Simulation summary

Ga2Al2GeO8 in C2/m, +1% uniaxial strain along [010] | r²SCAN+rVV10 | hole mass (harmonic mean over directions) 2.906 m_e
Hg2P3Cl in C2/c, +1.6% uniaxial strain along [100] | DFT (PBE) | theoretical smallest direct gap 1.588 eV
VAu4 in I4/m | DFT (PBEsol) | density of states within about 0.2 eV of the Fermi level 0.926 states/eV per atom | spin polarisation near the Fermi level 71.89 % | largest spin moment on one atom 1.676 μB [observed: ordered moment 1 μB (for V, pulsed-field magnetization)]
RbMgBO3 in P63/mmc | MACE-MPA-0 (machine-learned potential) | bulk modulus 89 GPa
NbMoN2 in P-3m1 | DFT-LDA | density of states within about 0.2 eV of the Fermi level 0.376 states/eV per atom
Sc5NiSb9 in P4/n | DFT (PBE) | lattice constant a 8.904 Å | lattice constant c 8.968 Å
lead(II) zirconate in Pm-3m, at 5 GPa | DFT-LDA | mean electron mass 0.26 electron masses
Ti3PdSi4 in Pm, +1% biaxial strain in the (001) plane | DFT (PBEsol) | density of states within about 0.2 eV of the Fermi level 0.685 states/eV per atom | energy relative to the unstrained cell 1.559 meV/atom | mean in-plane stress, positive in tension 1.859 GPa
Mo3ReS8 in Imm2, -0.75% uniaxial strain along [100] | GFN1-xTB (tight binding) (remark: doubtful: it relaxed to a cell whose proportions differ from the given one's by over 8%) | density of states within about 0.4 eV of the Fermi level 0.232 states/eV per atom | energy relative to the unstrained cell 0.315 meV/atom | uniaxial stress, positive in tension -0.823 GPa
Sc2InN3 in P-3m1 | DFT (PBEsol) | lowest optical phonon at the zone centre (negative if imaginary) 119.5 cm⁻¹
Al5InGa2Sb2As6 in Pm, +2% uniaxial strain along [010] | r²SCAN+rVV10 | theoretical smallest direct gap 1.059 eV
Pb3ZrNb2O9 in Cmmm, +2.4% biaxial strain in the (001) plane | PET-OMat-S (machine-learned potential) | energy relative to the unstrained cell 15.68 meV/atom | mean in-plane stress, positive in tension 7.003 GPa
MgZnSe2 in P3m1, -0.8% biaxial strain in the (0001) plane | DFT (PBEsol) | volume 23.9 Å³ per atom
ScCu2GaO4 in P-3m1, +0.8% uniaxial strain along [0001] | PBE+U | theoretical band gap 1.10 eV
Sc3BSn in Pm-3m, -1% uniaxial strain along [111] | PET-OMat-S (machine-learned potential) (remark: without LO-TO splitting) | top optical phonon 499 cm⁻¹
SrIn2P2 in P63/mmc | HSE06@PBE | theoretical smallest direct gap 1.010 eV